1. OsBe3B2 (space group Imm2): r²SCAN density 8.48 g cm⁻³, cohesive energy (E_coh) 5.52 eV per atom
2. RbTlBr3 (space group P21/c): HSE06 computed energy band gap 2.33 eV
3. Mo4MnSiB2 (space group I4/mcm): r²SCAN cell volume per atom 12.1 Å3/atom
4. KNa3U4O12 (space group Im-3): r2SCAN+U cell volume per atom 14.6 Å3/atom
5. BaSrFe2O6 (space group P6_3mc): r²SCAN net magnetization 0.00 Bohr magnetons per atom
6. Cs2ZrF6 (space group Pnnm): r²SCAN net magnetization 0.00 Bohr magnetons per atom
7. Ca2PaSi6 (space group P-3m1): r²SCAN density 4.08 g cm⁻³, decomposition energy (negative if stable) 98 meV per atom, cohesive energy (E_coh) 4.65 eV per atom, density of states at the Fermi energy 0.72 per eV per atom
8. Ir3BeB2 (space group P6_3/mmc): r²SCAN density 15.70 g cm⁻³, cohesive energy (E_coh) 6.52 eV per atom, density of states at the Fermi energy 0.38 per eV per atom
9. cotunnite-type TiO2, no spin: r2SCAN+U cell volume per atom 8.8 Å3/atom [expt.: TiO2 (P42/mnm): volume = 10.41 Å³/atom (diffraction)]
10. KFe2S2 (space group I4/mmm), double counting: fixed, kelvin: 600: PBEsol+DMFT at 600 K with a fixed double counting, paramagnetic band gap of the paramagnetic state from DMFT 0.0 eV, largest long-lived local moment of the paramagnet along a single axis from dynamical mean-field theory 2.7 μB, largest equal-time local moment along one axis in DMFT 2.89 μB
11. RhI3 (space group C2/m): HSE06 computed energy band gap 1.90 eV [expt.: optical gap = 1.2 eV (powder)]
12. K2NbTlPo4 (space group I-42m): r2SCAN+rVV10 cell volume per atom 38.7 Å3/atom
13. HfIrH (space group Cmcm), no spin: r²SCAN cell volume per atom 12.8 Å3/atom
14. CaBe2Ge2-type CeIr2Si2: r²SCAN formation energy -1.13 eV per atom
15. AgCo2F6 (space group P1): r2SCAN+U site magnetic moment (max.) 3.10 μB, Js 0.10 T, energy change from FM to the most stable non-FM ordering -91 meV per magnetic atom
16. CsMoP2Se7 (space group C2): r²SCAN cell volume per atom 31.1 Å3/atom
17. Hf9Re4Se (space group P63/mmc): r²SCAN formation energy -0.44 eV per atom
18. NiReO4 (space group Cmmm): r2SCAN+U cell volume per atom 10.6 Å3/atom
19. BaYCuCoO5 (space group P4mm): r²SCAN computed energy band gap 0.37 eV
20. Mn2Fe7Co8B2 (space group Cmmm): PBE density 8.02 g cm⁻³, decomposition energy (negative if stable) 18 meV per atom, cohesive energy (E_coh) 5.13 eV per atom, density of states at the Fermi energy 0.63 per eV per atom
21. LiLuO2 (space group Pnma): PBEsol, at 300 K with vibrations V(300 K) from PBEsol including phonons 11.70 Å3/atom
22. rock salt SrSe (space group Fm-3m): r2SCAN+rVV10 density 4.55 g cm⁻³, decomposition energy (negative if stable) -511 meV per atom, cohesive energy (E_coh) 4.71 eV per atom [expt.: density = 4.54 g/cm³, cohesive energy = 191 kcal/mol (298 K)]
23. IOF3 (space group Cm): r²SCAN computed lowest direct bandgap 3.93 eV
24. CuGaSiSe4 (space group I-4): r2SCAN+rVV10 shear modulus 32 GPa, modulus of elasticity in tension 79 GPa
25. CoV2O6 (space group C2): r²SCAN net magnetization 0.00 Bohr magnetons per atom [expt.: CoV2O6 (P-1): saturation moment per atom = 0.3556 μB (single crystal, in a saturating field, magnetisation)]
26. HfMn6Ga6 (space group Amm2): r²SCAN density 7.83 g cm⁻³, cohesive energy (E_coh) 3.51 eV per atom, density of states at the Fermi energy 0.525 per eV per atom
27. Ag2HgBr4 (space group Fd-3m): r2SCAN+rVV10 cell volume per atom 28.3 Å3/atom
28. ScIr2In (space group Fm-3m): r²SCAN formation energy -0.73 eV per atom
29. Si (space group P6122): LAK formation energy 0.07 eV per atom
30. ReI2Cl2 (space group Fdd2): r2SCAN+rVV10 site magnetic moment (max.) 1.55 μB, Js 0.00 T, energy change from FM to the most stable non-FM ordering -36 meV per magnetic atom
31. Na2SiSe3 (space group C2/m): r²SCAN K0 13 GPa
32. Sr2C2S (space group P4/nmm): r²SCAN cell volume per atom 22.7 Å3/atom